Computed values

PdNi (R-3m)
functional: EAM (force field)
volume: 13.2 Å^3/atom

KMgSb (P4/nmm), on the lattice of KMgBi
functional: PET-OMat-S (machine-learned potential)
Hill-averaged shear modulus G_H: 12.25 GPa
VRH Young's modulus: 29.15 GPa
elastic constant C11: 41.21 GPa
elastic constant C12: 5.90 GPa
elastic constant C13: 8.10 GPa
elastic constant C33: 20.45 GPa

MgCd3Zn4O8 (P3m1), -2% biaxial strain in the (0001) plane
functional: GGA-PBEsol
remark: doubtful: the gap is so narrow that the bands may be inverted
orientationally averaged effective hole mass (harmonic average): 0.240 m_0

Cs2Pt3S2Se2 (Fmm2), -2% biaxial strain in the (001) plane
functional: GGA-PBEsol
orientationally averaged effective hole mass (harmonic average): 1.167 m_0
total energy per atom referenced to zero strain: 5.630 meV atom⁻¹
average in-plane stress (tensile positive): -1.619 GPa

monoclinic Ni4B3, +2% biaxial strain in the (001) plane
functional: MACE-MPA-0 (machine-learned potential)
total energy per atom referenced to zero strain: 8.123 meV atom⁻¹
average in-plane stress (tensile positive): 7.383 GPa

SnReTe4 (P-6m2), at 3 GPa
functional: optB86b-vdW
remark: doubtful
N(E_F): 0.754 states/eV per atom

La2MnRhAl2 (P21/m)
functional: GGA-PBE
volume: 21.6 Å^3/atom

Lu3LaB (Pm-3m)
functional: MACE-MPA-0 (machine-learned potential)
wavenumber of the lowest-lying optical phonon at the Brillouin zone centre (negative if imaginary): -42.46 1/cm

Hg2SSe (P3m1), +2% uniaxial strain along [0001], other dimensions held
functional: PET-OMat-S (machine-learned potential)
total energy per atom referenced to zero strain: 2.713 meV atom⁻¹
stress along the uniaxial loading direction (positive for tension): 1.469 GPa

Hf4C3N (R-3m)
functional: SCAN
remark: doubtful: it includes the strain energy of another functional's geometry
formation energy from the elements: -1.38 eV atom⁻¹

Pb3Ge2Se5 (R-3m)
functional: r²SCAN+rVV10
volume: 26.0 Å^3/atom

ZnTe
functional: PBEsol+D3(BJ)
bulk modulus B: 56 GPa
measured: bulk modulus = 51 GPa